DFT results

crystal  symmetry  system  functional  remark  result  expt.
alpha-Li2O  -  Cr(Li) defect, 1/32 substitution  DFT-PBEsol  -  net spin magnetization integrated over the cell 4.999 Bohr magnetons; largest atomic spin magnetic moment 3.882 Bohr magnetons  -
Ni3GeSi2  P2_1/m, No. 11  (100) surface, 11.4 Å thick film  DFT-PBEsol  -  workfunction 4.79 eV  -
UOS  P4/nmm, No. 129  -  SevenNet-l3i5 (machine-learned potential)  -  volume per atom 16.2 Å^3/atom  volume = 16.43 Å³/atom (100 K, diffraction)
In2HfO5  -  (001) film, about 11 Å thick (on the ordered crystal's own axes), with V for the outermost In  PBEsol+SOC  -  largest atomic spin magnetic moment 1.750 Bohr magnetons; max. abs. orbital moment on a single atom 0.067 Bohr magnetons  -
Sc2HfPd3Ge3  Amm2  (010) surface, 17.4 Å film  vdW-DF3-opt2  doubtful: it includes the strain energy of another functional's geometry  surface energy γ 1.90 J/m²  -
Y2PtTe  -  (11-20) film, about 12 Å thick (on the ordered crystal's own axes), with Pd for the outermost Pt  DFT (r2SCAN)  doubtful: the average over energy may be far from the value at the Fermi level itself, and can even change the other way  DOS near EF (about ±0.2 eV) 0.337 states/eV per atom  -
LiPdH  P4/mmm, No. 123  neutral v(H) defect, calculated in a cell of 48 atoms  hybrid DFT (HSE06)  -  DOS near EF (about ±0.4 eV) 0.109 states/eV per atom  -
Sn2Zr3Se8  C2/m  -  hybrid DFT (HSE06)  -  calculated band gap 1.14 eV  -
Al25Te2P27  Imm2, No. 44  intermediate defect pair  hybrid DFT (HSE06)  -  calculated largest Eg near the Fermi energy 0.409 eV  -
Ta2Mo5  R-3m, No. 166  (10-11) surface, 7.6 Å thick film  MGGAC  -  DOS near EF (about ±0.2 eV) 0.826 states/eV per atom  -
LaGa2  Cmmm, No. 65  at a (11-20) biaxial strain of -2.4%  optB88-vdW  -  DOS near EF (about ±0.4 eV) 0.601 states/eV per atom  -
TiPtAl  P63/mmc  neutral Ti vacancy, 36-atom cell  OFR2  -  DOS near EF (about ±0.4 eV) 0.726 states/eV per atom  -
SrLa4Te5  I4/mmm, No. 139  -  MACE-MPA-0 (machine-learned potential)  -  lowest Γ-point phonon frequency excluding acoustic modes (imaginary reported as negative) 25.49 1/cm  -
SrCaCr2O8  I-4m2  (100) surface, 7.4 Å film  SG4  -  electron affinity 4.38 eV  -
Ag2CuAl  P4mm  (110) surface, 4.3 Å film  DFT-PBEsol  -  surface energy γ 1.23 J/m²  -
pyrite-type PtN2  -  Ni(N) defect, 1/16 substitution  DFT (r2SCAN)  -  unit-cell parameter a 4.899 angstrom; mean nearest-neighbor distance dNN of the dopant site 1.697 angstrom; relative change in volume per atom 4.443 %  -